Calculated properties

PET-OMAD-S (machine-learned potential) gives ordered In$_{0.2}$Al$_{0.8}$Sb (I$\bar{4}$, no. 82) a G$_H$ of 26.89 GPa, a Hill-averaged Young's modulus of 68.22 GPa, an elastic constant C$_{11}$ of 79.54 GPa, an elastic constant C$_{12}$ of 31.53 GPa, an elastic constant C$_{13}$ of 36.81 GPa and an elastic constant C$_{33}$ of 72.50 GPa. RPA@r2SCAN predicts that CsAuC$_2$ (P4/mmm, no. 123) has a formation energy of 0.14 eV/atom. GGA-PBEsol gives CsCl-type LuZn a density of states within about 0.4 eV of the Fermi energy of 0.757 states/eV per atom and a Γ-point frequency of the computational cell's topmost phonon branch of 142.7 1/cm. r²SCAN predicts that LuInS2 (R3m) has a calculated minimum vertical band gap of 2.175 eV. GGA-PBEsol gives BaLa$_2$O$_2$ (I4/mmm, no. 139) a lowest optical phonon frequency at Γ (imaginary shown as negative) of 20.16 1/cm. r²SCAN predicts that YInV$_2$O$_8$ (I$\bar{4}$, no. 82) has a formation energy of -2.75 eV/atom. PET-OMAD-S (machine-learned potential) predicts that Ag2CdGeTe2Se2 (C2) (-0.75% biaxial strain in the (100) plane) (remark: without LO-TO splitting) has a highest phonon wavenumber at q = 0 (without LO–TO splitting) of 250 1/cm. GGA-PBEsol gives B$_3$N$_2$P (I$\bar{4}$m2, no. 119) (under uniaxial strain of +3% in the [100] direction) a lowest optical phonon frequency at Γ (imaginary shown as negative) of 343.0 1/cm, a mean phonon thermal conductivity κ$_{ph}$ at a temperature of 300 K of 145.4 W/m-K, a lattice contribution to the thermal conductivity normal to the c axis at room temperature of 166.9 W/m-K and an orientation-averaged phonon thermal conductivity at room temperature for isotopically pure material of 158.3 W/m-K. HSE gives Lu$_6$WS$_{12}$ (R$\bar{3}$, no. 148) a calculated minimum vertical band gap of 1.349 eV. optB88-vdW gives InCrO$_2$ (R$\bar{3}$m, no. 166) (+1% isotropic strain within the (11$\bar{2}$0) plane) a magnetic moment per atom of 0.74 μB/atom. r²SCAN gives AgAlS$_2$ (silver aluminium sulfide) (P3m1, no. 156) (+1.5% isotropic strain within the (0001) plane) a unit-cell parameter a of 3.570 angstrom, a c lattice constant of 6.798 angstrom, a theoretical density of 4.404 g/cm^3, an average nearest-neighbor distance ⟨d$_{NN}$⟩ of 2.426 angstrom, a shortest Ag nearest-neighbour distance of 2.427 angstrom and a maximum first-shell bond length around silver of 2.709 angstrom. In the lab, unstrained AgAlS2 (chalcopyrite, I-42d) shows a density of 3.94 g/cm³. In the lab, unstrained AgAlS2 (P3m1) shows a = 3.5, c = 6.84 Å (diffraction). PBEsol+SOC predicts that MgTiFe$_4$ (F$\bar{4}$3m, no. 216) (remark: doubtful) has a density of states within about 0.2 eV of the Fermi energy of 0.811 states/eV per atom, a maximum local spin moment of 1.794 μB and a maximum absolute site-resolved orbital moment m$_{orb}$ of 0.044 μB. EAM (force field) gives Pd3Pt3Ag2 (C2/m) a mean atomic volume of 15.0 A^3/atom. r²SCAN gives Sc$_2$Zr$_2$O$_7$ (Fd$\bar{3}$m, no. 227) a calculated minimum vertical band gap of 2.366 eV. MACE-MPA-0 (machine-learned potential) gives PbMnF$_6$ (R$\bar{3}$, no. 148) a mean atomic volume of 15.6 A^3/atom. HSE predicts that SrPb$_2$Bi (P4/mmm, no. 123) (+1.6% biaxial strain in (110), no Poisson relaxation) (remark: without LO-TO splitting) has a highest phonon wavenumber at q = 0 (without LO–TO splitting) of 122 1/cm. PBEsol+D3(BJ) gives PbCd5Te5S (R3) a formation energy of -0.23 eV/atom. r²SCAN gives Zn$_3$CdSb$_4$P$_4$ (P1, no. 1) a formation energy of -0.04 eV/atom. r²SCAN gives NaCuHgSnSSe$_3$ (P1, no. 1) a lowest optical phonon frequency at Γ (imaginary shown as negative) of 30.54 1/cm. HSE predicts that Hf$_4$Au$_4$InGa$_3$ (P$\bar{4}$3m, no. 215) (P = 2 GPa) (remark: without LO-TO splitting) has a highest phonon wavenumber at q = 0 (without LO–TO splitting) of 199 1/cm. r²SCAN gives La$_2$Rh$_3$Au (R$\bar{3}$m, no. 166) (lattice fixed to that of La$_2$Rh$_3$Ni) an average nearest-neighbor distance ⟨d$_{NN}$⟩ of 2.753 angstrom and a mean distance d$_{avg}$ of the 6 nearest atoms from the Au site of 2.614 angstrom. AM05 predicts that Li$_2$CdSnTe$_3$Se (Cm, no. 8) (remark: doubtful: it includes the strain energy of another functional's geometry) has a formation energy of -0.57 eV/atom. GGA-PBEsol predicts that full-Heusler MnCo$_2$Sn (remark: without LO-TO splitting) has a highest phonon wavenumber at q = 0 (without LO–TO splitting) of 249 1/cm. HSE gives MgBe$_5$S$_2$Te$_4$ (P3m1, no. 156) a calculated E$_g$ of 1.44 eV.